compound & symmetry & functional & result & measured \\
\hline
TaO2 & I41/a & DFT-r2SCAN & optical permittivity ε_opt 10.6; ionic dielectric constant 15.4; refractive index 3.25; Δn 0.056; below-bandgap Fresnel reflectance 0.280; electronic contribution to the polarizability 6.35 Å³ per formula unit & - \\
TiO2-II & Pbcn & DFT-r2SCAN & optical permittivity ε_opt 6.69; ionic dielectric constant 58.1; refractive index 2.59; Δn 0.251; below-bandgap Fresnel reflectance 0.196; electronic contribution to the polarizability 4.79 Å³ per formula unit & TiO2 (P42/mnm): electronic permittivity = 6.34 (average over crystal directions); TiO2 (phase not stated): refractive index = 2.71 (average index); TiO2 (rutile, P42/mnm): size of the birefringence = 0.287 (at 589 nm) \\
Rb4YbI6 & R-3c & r2SCAN and r2SCAN+rVV10 & optical permittivity ε_opt 3.13; ionic dielectric constant 2.60; refractive index 1.77; Δn 0.001; below-bandgap Fresnel reflectance 0.077; electronic contribution to the polarizability 48.6 Å³ per formula unit & - \\
Ca₅B₃O₉F & #8 & DFT-HSE06 & optical permittivity ε_opt 2.67; refractive index 1.63; Δn 0.051; below-bandgap Fresnel reflectance 0.058; electronic contribution to the polarizability 19.3 Å³ per formula unit & size of the birefringence = 0.053 (single crystal, at 589 nm) \\